Simulation summary

boron nitride, oxygen on the nitrogen site in a sheet, 1 out of 16
functional: r2SCAN
net spin moment of the cell: 1 μB
largest spin moment on one atom: 0.040 μB

LaAl2Ge2 (11-20) surface in P-3m1, slab thickness = 6.5 Å
functional: PBEsol
work function: 3.66 eV

ordered In0.2Ga0.8P in R3m
functional: MACE-MPA-0 (machine-learned potential)
elastic constant C44: 34.76 GPa
Poisson's ratio (Hill average): 0.282
Vickers hardness (empirical estimate): 5.866 GPa
longitudinal speed of sound in a polycrystal: 5.563 km/s
transverse speed of sound in a polycrystal: 3.066 km/s
elastic Debye temperature: 362.8 K

TiCoPd3Si10 in Cm, neutral palladium-on-silicon antisite defect (site 9 of 10), 45-atom supercell, referenced to the pure elements
functional: MACE-MPA-0 (machine-learned potential)
defect formation energy: -1.45 eV

Ti2NBr in P-6m2, oxygen on the nitrogen site, ε_biaxial = -1%, strain plane (0001) in the ordered-cell basis, doping level 1/9
functional: r2SCAN
density of states within about 0.4 eV of the Fermi level: 0.518 states/eV per atom

ordered SnS0.5Se0.5 in Amm2, two-dimensional structure, 2-layer stack
functional: PBEsol
remark: doubtful
electron affinity: 3.69 eV

YAl7N8 in Cmmm, carbon on the nitrogen site (site 2 of 3), dopant: C, 12.5%
functional: HSE06
remark: doubtful
net spin moment of the cell: 0.923 μB

ordered Si0.5Ge0.5 in P-6m2, iron on the silicon site, 1 out of 18
functional: PBE
net spin moment of the cell: 1.925 μB
largest spin moment on one atom: 1.950 μB

ordered AlP0.75As0.25 in R3m
functional: PBE
energy of formation: -0.59 eV per atom

InGaNSb in R3m
functional: PW91
bulk modulus: 60 GPa

ordered PbS0.8Se0.2 in C2/m
functional: PET-MAD-S 1.6 (machine-learned potential)
volume: 27.3 Å³ per atom

ordered Ba0.5Sr0.5RuO3 in Imm2
functional: PBE
lattice constant a: 5.663 Å
lattice constant b: 7.997 Å
lattice constant c: 5.704 Å

wurtzite InN in P63mc, (10-10) surface, 9.1 Å film
functional: LDA
ionization potential: 5.39 eV

yttrium tetraboride (100) surface in P4/mbm, slab thickness = 14.0 Å
functional: LDA
surface energy: 2.91 J/m²

CdHgTe2 in P3m1, neutral Te vacancy (next to 1 Cd and 3 Hg), 36-atom cell
functional: PBEsol
calculated widest gap near the Fermi level: 0.288 eV
calculated gap between filled and empty levels: 0.288 eV

GaAlNP in P3m1, (11-20) surface, 3.5 Å film
functional: PBEsol
calculated smallest direct gap: 2.417 eV

ordered Al0.75In0.25N in P-43m, tin on the indium site, 1 out of 4
functional: r2SCAN
lattice constant a: 4.531 Å
mean distance from the doped site to its 4 nearest neighbours: 2.070 Å
change in volume per atom: 0.576 %

ordered PbSe0.2Te0.8 (11-20) surface in R-3m, slab thickness = 6.8 Å
functional: PBE
remark: doubtful
work function: 4.24 eV

ordered Cs0.75Rb0.25AsO2 in Pm
functional: PBE+D3(BJ)
hole mass (harmonic mean over directions): 3.617 m_e
energy of mixing from RbAsO2 and CsAsO2 in the Pbcm structure: 3.764 meV/atom

Fe2Co in Fmmm, (100) surface, 5.7 Å film
functional: MEAM (force field)
surface energy: 2.38 J/m²

PbSn4Te5 (110) surface in I4/mmm, slab thickness = 9.7 Å
functional: SCAN
ionization potential: 4.30 eV

Cs2SnBr2I4 in Imm2, (110) surface, 6.6 Å film
functional: PBEsol
calculated band gap: 0.78 eV
lab value: Cs2SnBr2I4 (alloy, Fm-3m): band gap = 1.4 eV (film, from diffuse reflectance spectra)

ordered GaP0.4As0.6 in Imm2
functional: HSE06@PBE
calculated band gap: 1.81 eV
lab value: GaP0.4As0.6 (alloy, F-43m): band gap = 1.91 eV (300 K)

GeSi4C in P3m1, neutral fluorine interstitial defect, 24-atom supercell, referenced to the pure elements
functional: PBEsol
defect formation energy: -2.56 eV

antimony telluride in R-3m, two-dimensional structure, 2-layer stack
functional: optB88-vdW
ionization potential: 4.98 eV

nickel monoaluminide, (110) slab, about 8 Å thick, with silicon in place of the outermost aluminum
functional: PBE
work function: 4.80 eV

Ti3CN2 in Immm, (001) surface, 13.5 Å film
functional: PBEsol
work function: 3.00 eV

Ta2NbCN2 in Amm2, (010) surface, 18.2 Å film
functional: BLYP
density of states within about 0.2 eV of the Fermi level: 0.376 states/eV per atom

Sb2SeTe2, bromine on the selenium site in a sheet, with 14.3% bromine and +0.75% equibiaxial strain in the sheet plane
functional: PBEsol
remark: doubtful
work function: 4.56 eV

lanthanum oxyiodide in P4/nmm, two-dimensional structure, 1-layer-thick film
functional: HSE06@PBE
electron affinity: 1.81 eV

As2Se3, sheet
functional: PBEsol
electron affinity: 3.82 eV

ZrTa4C5 in R-3m
functional: r2SCAN+SOC
density of states within about 0.4 eV of the Fermi level: 0.282 states/eV per atom